Simulation summary

[rVV10] 1T-Se2V, (0001) plane strained biaxially by +0.8%: atomic volume = 21.0 Å^3/atom
[r²SCAN] Be4OTe3 (space group P-43m, No. 215): atomic volume = 17.8 Å^3/atom
[GGA-PBEsol] α-BeO, uniaxially strained by -1.5% along [0001]: atomic volume = 6.8 Å^3/atom; vs measured: unstrained BeO (P63mc): volume 6.90 Å³/atom (diffraction)
[LDA] NiTa (space group P4/nmm, No. 129): atomic volume = 13.7 Å^3/atom
[r2SCAN+D3(BJ)] NbPt8V (space group Cmmm, No. 65): atomic volume = 15.0 Å^3/atom
[HSE] MnIr (space group Pmma) (remark: not the ground state; doubtful): atomic volume = 12.1 Å^3/atom; vs measured: MnIr (P4/mmm): volume 13.53 Å³/atom (diffraction)
[r²SCAN] AlHf4Ni (space group I422, No. 97): atomic volume = 18.9 Å^3/atom
[SCAN] In2LiPd (space group Fm-3m, No. 225): atomic volume = 17.2 Å^3/atom
[SCAN] Al3NbRu4 (space group Pmmm, No. 47): atomic volume = 13.8 Å^3/atom
[r²SCAN] CoHf4 (space group I4/m, No. 87), P = 6 GPa: atomic volume = 18.5 Å^3/atom
[PET-OMat-S (machine-learned potential)] VFePt2 (space group P4/mmm): atomic volume = 14.0 Å^3/atom
[rVV10] In4Pb3GeTe4 (space group Cm): atomic volume = 37.9 Å^3/atom
[LDA] stannite Ag2Se4SiZn (space group I-42m, No. 121): atomic volume = 22.7 Å^3/atom
[PET-OMAD-S+D3(BJ) (machine-learned potential)] HfPt2S2Se4 (space group Cm, No. 8) (remark: doubtful: it relaxed to a cell whose proportions differ from the given one's by over 8%): atomic volume = 19.3 Å^3/atom
[HSE] AlCu (space group P6/mmm): atomic volume = 15.2 Å^3/atom; vs measured: AlCu (C2/m): volume 14.03 Å³/atom (diffraction)
[r2SCAN+rVV10] H6IrPbRb (space group F-43m, No. 216): atomic volume = 13.3 Å^3/atom
[GGA-PBEsol] LaO8ScTa2 (space group C2, No. 5): atomic volume = 12.2 Å^3/atom
[r²SCAN] BHf2Ru6 (space group Fm-3m, No. 225): atomic volume = 14.2 Å^3/atom
[LDA] MoZnInF6 (space group P312): atomic volume = 15.6 Å^3/atom
[GGA-PBEsol] Al3GaIn2P6 (space group C222, No. 21): atomic volume = 21.9 Å^3/atom
[LDA] Ag3C3N3S2Te (space group Cm, No. 8): atomic volume = 22.6 Å^3/atom
[vdW-DF3-opt2] Ca6S5Se (space group C2/m, No. 12), uniaxially strained by -3% along [100]: atomic volume = 22.7 Å^3/atom
[r2SCAN+rVV10] HfMgNi2 (space group Fm-3m, No. 225): atomic volume = 14.5 Å^3/atom
[LDA] C2Hf (space group P6/mmm, No. 191): atomic volume = 9.0 Å^3/atom
[GGA-PBEsol] Na2Pb2S3 (space group C2/m, No. 12), uniaxially strained by +1.5% along [001]: atomic volume = 28.5 Å^3/atom
[r²SCAN] SrAu2Sn2 (space group P21/m): atomic volume = 25.2 Å^3/atom
[LDA] cubic CdSe (space group F-43m, No. 216), (110) plane strained biaxially by -1%: atomic volume = 27.3 Å^3/atom; vs measured: unstrained CdSe (P63mc): volume 28.05 Å³/atom (diffraction)
[r²SCAN] ordered Sn0.2Si0.2Ge0.6 (space group C2/m, No. 12): atomic volume = 24.4 Å^3/atom
[rVV10] CaClI (space group C2/m), at 1.5 GPa: atomic volume = 31.8 Å^3/atom
[GGA-PBEsol] Ag2Hf (space group P6/mmm, No. 191): atomic volume = 17.8 Å^3/atom
[GGA-PBEsol] CdMgSSe (space group P3m1, No. 156), P = 8 GPa: atomic volume = 22.5 Å^3/atom
[PET-MAD-S 1.6 (machine-learned potential)] MoN4TaW2 (space group Amm2, No. 38): atomic volume = 10.3 Å^3/atom